Calculated properties

* Ni2Pt7 (No. 69): DFT (PBEsol) E_form 0.0 eV/atom
* cubic LaFeO3: DFT (PBEsol) (remark: doubtful) E_form -2.5 eV/atom; vs experiment: LaFeO3 (Pnma): formation enthalpy -1374 kJ/mol (298 K)
* Fr2KInCl6 (Fm-3m): HSE06 hybrid DFT E_form -1.8 eV/atom
* KPbGeO3F (No. 187): AM05 (remark: doubtful: it includes the strain energy of another functional's geometry) E_form -1.5 eV/atom
* Al7As3P4 (No. 160): r2SCAN meta-GGA E_form -0.7 eV/atom
* Cs2TcFCl5 (I4mm): r2SCAN meta-GGA E_form -1.7 eV/atom
* Pd4AsN7 (No. 146): vdW-DF3-opt2 (remark: doubtful: it includes the strain energy of another functional's geometry) E_form 0.4 eV/atom
* VNiSb (No. 194): rMS-RPBEl (remark: doubtful: it includes the strain energy of another functional's geometry) E_form -0.2 eV/atom
* HfRh4Cu2Si (P4/mmm): r2SCAN meta-GGA E_form -0.6 eV/atom
* Cs2AgRhF6 (No. 225): PET-MAD-S 1.6 (machine-learned potential) E_form -2.3 eV/atom
* RuNi3Cu4 (No. 115): DFT-LDA (remark: doubtful) E_form 0.1 eV/atom
* Pb4Se3Te (R3m): r2SCAN+rVV10 (remark: doubtful: it includes the strain energy of another functional's geometry) E_form -0.4 eV/atom
* Pb4CdSe5 (No. 166): PET-MAD-S 1.6 (machine-learned potential) E_form -0.7 eV/atom
* CoNiW2P4 (P-3m1): DFT-LDA (remark: doubtful: it includes the strain energy of another functional's geometry) E_form -0.6 eV/atom
* VAs (No. 109): SevenNet-0 (machine-learned potential) E_form -0.4 eV/atom
* Ga6N2P3Sb (No. 6): DFT (PBEsol) E_form -0.2 eV/atom
* ScAg2GaS4 (No. 1): r2SCAN meta-GGA E_form -1.0 eV/atom
* Ti3Co2RuSi3 (Amm2): MS0 (remark: doubtful: it includes the strain energy of another functional's geometry) E_form -0.7 eV/atom
* MoV2C (No. 63): PET-OMat-S (machine-learned potential) E_form -0.3 eV/atom
* Cd3Hg2Te5 (No. 44): r2SCAN meta-GGA E_form -0.4 eV/atom
* TaTiW2 (No. 221): r2SCAN meta-GGA E_form 0.0 eV/atom
* MgIn2P2 (P63/mmc): DFT (PBEsol) E_form -0.3 eV/atom
* CoNi3S4 (No. 215): DFT (PBEsol) E_form -0.4 eV/atom
* FeAu (No. 221): rSCAN (remark: not the ground state; doubtful: it includes the strain energy of another functional's geometry) E_form 0.3 eV/atom
* Cd7HgSeTe7 (No. 160): SevenNet-0 (machine-learned potential) E_form -0.5 eV/atom
* Hf2Ir3CuSi4 (No. 115): DFT (PBEsol) E_form -0.8 eV/atom
* SbCl5 (No. 14): PET-OMat-S (machine-learned potential) (remark: doubtful: it includes the strain energy of another functional's geometry) E_form -0.9 eV/atom
* W3NbS2Se4Te2 (No. 156): DFT-LDA (remark: doubtful: it includes the strain energy of another functional's geometry) E_form -0.6 eV/atom
* ZrPt5Ag2 (I4/mmm): HSE06 hybrid DFT E_form -0.6 eV/atom
* Ti2V2SSe7 (No. 156): rev-vdW-DF2 E_form -0.9 eV/atom
* Lu4FeCd3 (No. 123): GAM E_form 0.0 eV/atom
* BaSiAs2O8 (No. 12): BEEF-vdW (remark: doubtful: it includes the strain energy of another functional's geometry) E_form -2.0 eV/atom